AlIn$_5$N$_6$ (Cm) | PET-OMAD-S (machine-learned potential) | formation energy: -0.22 eV/atom
FeMn$_2$O$_6$V (P4/mmm) | PBE (remark: doubtful: it includes the strain energy of another functional's geometry) | formation energy: -1.35 eV/atom
C54-titanium disilicide | PBE | formation energy: -0.54 eV/atom; vs observed: formation enthalpy -42.9 kcal/mol, or -0.62 eV/atom (298 K)
Heusler CoCu$_2$Sn | LDA (remark: doubtful: it includes the strain energy of another functional's geometry) | formation energy: 0.25 eV/atom
NaLiAu2Ge2 (Imm2) | r2SCAN | formation energy: -0.37 eV/atom
Mg3ZnN (Pm-3m) | PBE | formation energy: -0.33 eV/atom
As$_2$Sb$_2$Se$_3$Te$_3$ (Cm) | PBE+D3(BJ) | formation energy: -0.08 eV/atom
GaAlAsSb (P3m1) | optB88-vdW | formation energy: -0.32 eV/atom
ordered CdSe$_{0.5}$Te$_{0.5}$ (R3m) | PET-OMat-S (machine-learned potential) | formation energy: -0.53 eV/atom
Hf$_2$Sb$_2$Ta$_3$Zr (Pm) | SevenNet-0 (machine-learned potential) | formation energy: -0.19 eV/atom
sodium chloride (NaCl) | PBE+D3 | formation energy: -1.99 eV/atom; vs observed: formation enthalpy -411.2 kJ/mol (298 K, Kubaschewski thermochemical tables)
HfNiPb (F-43m) | PET-OMat-S (machine-learned potential) | formation energy: -0.31 eV/atom
N$_7$Nb$_4$Ta$_3$ (I4/mmm), I4/mmm order with 19% unlike pairs | WC (remark: doubtful: it includes the strain energy of another functional's geometry) | formation energy: -1.33 eV/atom
ordered Cu$_2$Sb$_{0.25}$As$_{0.75}$ (Amm2) | r2SCAN | formation energy: 0.02 eV/atom
O$_4$TaTi (P$\bar{4}$m2) | PBE | formation energy: -2.71 eV/atom
In3As2Sb (Imm2) | PBE | formation energy: -0.19 eV/atom
Be$_2$CdHgS$_4$ (P3m1) | PBE | formation energy: -0.59 eV/atom
SSe$_3$WZr (P3m1) | PBE (remark: doubtful: it includes the strain energy of another functional's geometry) | formation energy: -0.81 eV/atom
Pb$_2$Se$_2$SnTe (P3m1) | LDA | formation energy: -0.42 eV/atom
Ge$_2$Ni$_2$Y (I4/mmm) | PET-OMat-S (machine-learned potential) | formation energy: -0.69 eV/atom
ordered Si$_{0.5}$Sn$_{0.5}$ (Pm) | BLYP (remark: doubtful: it includes the strain energy of another functional's geometry) | formation energy: 0.24 eV/atom
NbRb$_3$S$_4$ (I$\bar{4}$2m) | PBE | formation energy: -1.20 eV/atom
BLiO$_4$Si (I$\bar{4}$) | r2SCAN | formation energy: -2.77 eV/atom
PbSiTi$_2$ (P$\bar{6}$m2) | LDA | formation energy: -0.22 eV/atom
CIn$_2$KSb (P4mm) | PBEsol | formation energy: 0.53 eV/atom
ZrTiSn2Te8 (P2/m) | PBE+D3(BJ) | formation energy: -0.41 eV/atom
Hf$_2$O$_8$TaV (P2/m) | PBE | formation energy: -2.99 eV/atom
Al$_2$CaO$_6$Ti (P4/mmm) | MACE-MPA-0 (machine-learned potential) | formation energy: -2.74 eV/atom
Ge4SSe3 (Pmmm) | SCAN | formation energy: -0.18 eV/atom
TlGa3AlP5 (R3m) | BLYP+D3(BJ) | formation energy: -0.33 eV/atom
Ni$_2$Pt (Cmcm) | r2SCAN (remark: doubtful: it includes the strain energy of another functional's geometry) | formation energy: -0.08 eV/atom
beta-stannous fluoride (P2$_1$2$_1$2$_1$) | PBEsol | formation energy: -2.24 eV/atom; vs observed: SnF2 (monoclinic, C2/c): formation enthalpy -649 kJ/mol